Simulation summary

1. H12CrP4Cl2I in C2/m, monoclinic: LDA largest atomic spin magnetic moment 2.981 μB
2. K2NaV3O9 in Pm, monoclinic: PBE+U largest atomic spin magnetic moment 0.000 μB
3. K2Cr2Al2O7 in P-3m1, trigonal: PBE+U largest atomic spin magnetic moment 2.900 μB
4. ScTl3V2O8 in P-3m1, trigonal: r²SCAN largest atomic spin magnetic moment 0.000 μB
5. Ta3CrFe3Ni9 in P-6m2, hexagonal: GGA-PBE largest atomic spin magnetic moment 2.490 μB
6. MnNiF4 in Cmmm, orthorhombic, under biaxial strain of +2% in the (001) plane, other dimensions fixed: GGA-PBEsol largest atomic spin magnetic moment 4.445 μB, E_strained − E_unstrained 5.200 meV per atom, ⟨σ_∥⟩ (tension positive) 4.156 GPa
7. siderite (FeCO3) in R-3c, rhombohedral: GGA-PBE (remark: not the ground state) largest atomic spin magnetic moment 3.394 μB [observed: ordered moment 5 μB (calcite type, for Fe, neutron diffraction)]
8. FeSbO4 in F222, orthorhombic: r²SCAN+rVV10 largest atomic spin magnetic moment 4.007 μB
9. Co2Ti4Ge5 in Ibam: GGA-PBE largest atomic spin magnetic moment 0.000 μB
10. Ca2FeTaO6 in I4/m, tetragonal: GGA-PBE (remark: not the ground state) largest atomic spin magnetic moment 4.002 μB
11. Y11Ni4In9 in Cmmm, orthorhombic: GGA-PBE largest atomic spin magnetic moment 0.000 μB
12. NiO in P63/mmc: GGA-PBE largest atomic spin magnetic moment 1.329 μB [observed: NiO (rocksalt (cubic), antiferromagnetic, Fm-3m): ordered moment 1.77 μB (for Ni)]
13. Zn2Cr2MnO8 in P21/c, monoclinic: r²SCAN largest atomic spin magnetic moment 4.380 μB
14. Ni4MnGeO8 in F-43m, cubic: r²SCAN largest atomic spin magnetic moment 3.480 μB
15. CsVMo2O8 in P-3m1, trigonal, +1.5% shear, axes [11-20] and [0001]: GGA-PBEsol largest atomic spin magnetic moment 1.517 μB, E_strained − E_unstrained 0.213 meV per atom, shearing stress 0.275 GPa
16. HgV2P4O14 in P-1: PBE+U largest atomic spin magnetic moment 1.890 μB
17. Gd3BWO9 in P63, hexagonal: PBE+U largest atomic spin magnetic moment 6.840 μB [observed: ordered moment 7 μB (for Gd, 0.4 K, SQUID magnetometry)]
18. MnBr2 in P-3m1, trigonal: LDA (VWN) (remark: not the ground state) largest atomic spin magnetic moment 4.473 μB [observed: ordered moment 5 μB (CdI2 type, for Mn)]
19. Cr2S3 in R-3, rhombohedral, +2.4% uniaxial deformation along [0001]: PBEsol+U largest atomic spin magnetic moment 3.021 μB [observed: unstrained Cr2S3 (β, R-3): ordered moment 1.72 μB (for Cr, 4.2 K, Cr I site)]
20. cubic SrRuO3: GGA-PBE largest atomic spin magnetic moment 1.212 μB [observed: SrRuO3 (Pnma): ordered moment 1.4 μB (for Ru, neutron powder diffraction)]
21. Ti10CoHg6 in P-31m: GGA-PBE largest atomic spin magnetic moment 0.000 μB
22. MnWO4 in P2/c, spins alternating (100) planes: PBE+U largest atomic spin magnetic moment 4.641 μB, energy difference ΔE with respect to the ferromagnetically initialised state -8.53 meV per Mn atom [observed: MnWO4 (P2/c): ordered moment 4.6 μB (for Mn, at a low temperature, by neutron powder diffraction, on a polycrystal)]
23. Y2Fe5Co12 in R-3m, rhombohedral: GGA-PBE largest atomic spin magnetic moment 2.560 μB
24. NaGeVO5 in C2/c, monoclinic: PBE+U largest atomic spin magnetic moment 0.000 μB